Task: estimate the DFT (PBEsol) result for a substitutional O impurity at the N site (next to 5 Al and 1 Ga) in Al₂GaN₃ in P4/nmm, No. 129 (1 in every 24 substituted) (remark: doubtful).
Answer: computed largest eigenvalue gap in the neighborhood of the Fermi level 1.744 eV
As measured, Al2GaN3 (alloy, P63mc) has a band gap of 4.87 eV (film, optical transmittance and reflectance).

Q: What does CAM-B3LYP give for Cs2AgInCl6 in I4/mmm?
A: The computed largest eigenvalue gap in the neighborhood of the Fermi level is 5.202 eV and the computed energy of the lowest unoccupied state relative to the highest occupied state is 5.202 eV.

Q: What does PBEsol+SOC give for beta-magnesium molybdate in C2/m, No. 12?
A: The computed largest eigenvalue gap in the neighborhood of the Fermi level is 3.660 eV and the computed energy of the lowest unoccupied state relative to the highest occupied state is 3.660 eV.
When MgMoO4 (C2/m) is measured, the band gap is 4.97 eV (single crystal, optical absorption edge).

Q: What does WC give for a substitutional Sn impurity at the Pt site in a sheet of platinum ditelluride (1 in every 12 substituted)?
A: The computed largest eigenvalue gap in the neighborhood of the Fermi level is 0.718 eV and the computed energy of the lowest unoccupied state relative to the highest occupied state is 0.718 eV.

Q: What does DD-r2SCANH give for AlNa₃As₂ in Ibam, No. 72?
A: The computed largest eigenvalue gap in the neighborhood of the Fermi level is 2.177 eV and the computed energy of the lowest unoccupied state relative to the highest occupied state is 2.177 eV.

Q: What does HSE06 hybrid DFT give for HfSiC2 in Pmc21?
A: The computed largest eigenvalue gap in the neighborhood of the Fermi level is 1.023 eV and the computed energy of the lowest unoccupied state relative to the highest occupied state is 1.023 eV.

Task: estimate the HSE06 hybrid DFT result for a substitutional Sn impurity at the Zn site in zinc molybdenum oxide in P2/c, No. 13 (1 in every 4 substituted).
Answer: computed largest eigenvalue gap in the neighborhood of the Fermi level 3.118 eV and computed energy of the lowest unoccupied state relative to the highest occupied state 0.067 eV
In the lab, undoped ZnMoO4 (wolframite, P2/c) shows a band gap of 3.22 eV.

Q: What does HSE06 hybrid DFT give for a substitutional Si impurity at the Bi site in BiLuBa₂O₆ in C2/m, No. 12 (1 in every 4 substituted)?
A: The computed largest eigenvalue gap in the neighborhood of the Fermi level is 2.439 eV, the computed energy of the lowest unoccupied state relative to the highest occupied state is 0.792 eV, the net μ_spin per cell is 1 Bohr magnetons and the largest on-site spin moment is 0.238 Bohr magnetons.

Task: estimate the revPBE0 result for a substitutional Se impurity at the Te site in SnAg₂STe₂ in Cm, No. 8 (1 in every 12 substituted) (remark: doubtful).
Answer: computed largest eigenvalue gap in the neighborhood of the Fermi level 1.349 eV and computed energy of the lowest unoccupied state relative to the highest occupied state 1.349 eV

Task: estimate the r2SCAN+D3(BJ) result for GaIn₇Se₅S₃ in P3m1, No. 156.
Answer: computed largest eigenvalue gap in the neighborhood of the Fermi level 0.765 eV and computed energy of the lowest unoccupied state relative to the highest occupied state 0.765 eV

Q: What does HSE06 hybrid DFT give for a substitutional In impurity at the Sb site in chalcostibite copper antimony disulphide (1 in every 8 substituted)?
A: The computed largest eigenvalue gap in the neighborhood of the Fermi level is 1.139 eV and the computed energy of the lowest unoccupied state relative to the highest occupied state is 1.139 eV.
In experiments on undoped CuSbS2 (Pnma), the band gap is 1.5 eV (approximate).

Task: estimate the r2SCAN meta-GGA result for a substitutional Cd impurity at the Hg site in CrHgF₆ in R-3, No. 148 (1 in every 4 substituted) (remark: doubtful: the run may have ended in a false, metastable or unconverged electronic or spin state).
Answer: computed largest eigenvalue gap in the neighborhood of the Fermi level 1.312 eV and computed energy of the lowest unoccupied state relative to the highest occupied state 0.000 eV